How well do first-principles methods describe CrH2C4PO4 (Cmce)?

Volume
- calculated, LDA+U: 12.03 Å³/atom
- calculated, r²SCAN+rVV10: 13.57 Å³/atom
- calculated, rVV10: 13.97 Å³/atom
- expt.: 14.39 Å³/atom (123 K, diffraction)